Computed values

1. Zn$_2$Th (space group P6/mmm): r²SCAN+rVV10 computed band gap 0.00 eV
2. La$_2$Sr$_2$O$_5$ (space group Cc): HSE06 computed band gap 5.34 eV
3. CoUAs$_2$ (space group P4/nmm): r2SCAN computed band gap 0.00 eV
4. AlB2-type VB2 (space group P6/mmm): PBEsol computed band gap 0.00 eV; vs expt.: band gap = 0 eV (a metal, no gap)
5. MnCa$_5$O$_6$ (space group C2/m): HSE06 computed band gap 4.43 eV
6. VInCl$_3$ (space group P6$_3$cm): r²SCAN+rVV10 computed band gap 2.11 eV
7. Hg$_2$GeSiP$_4$ (space group I$\bar{4}$): HSE06 computed band gap 1.42 eV
8. KSbS$_2$ (space group C2/c): HSE06 computed band gap 2.30 eV; vs expt.: band gap = 1.67 eV (polycrystal, 300 K, database entry flagged as not calculated)
9. Ca3MnFe12Ti16O48 (space group Cm): r²SCAN+U computed band gap 1.59 eV
10. Pr3OsO7 (space group Cmcm): HSE06 (remark: 4f levels left out) computed band gap 2.47 eV
11. ordered Mg$_{0.5}$Zn$_{0.5}$O (space group R$\bar{3}$m): HSE06 computed band gap 4.46 eV; vs expt.: Mg0.5Zn0.5O (alloy): band gap = 4.5 eV (film)
12. Cs$_3$As$_2$Cl$_9$ (space group Pnma): r²SCAN+rVV10 computed band gap 2.70 eV
13. Ba$_2$SiTe$_4$ (space group P2$_1$/m): DD-r²SCANH with spin-orbit coupling computed band gap 1.86 eV
14. HgBeTe₂ (space group I4̄2d): DD-r²SCANH with spin-orbit coupling computed band gap 1.68 eV
15. BaCaGa₄O₈ (space group Imm2): G0W0 with spin-orbit coupling computed band gap 5.77 eV
16. InCaBr$_3$ (space group Cmcm): HSE06 computed band gap 3.87 eV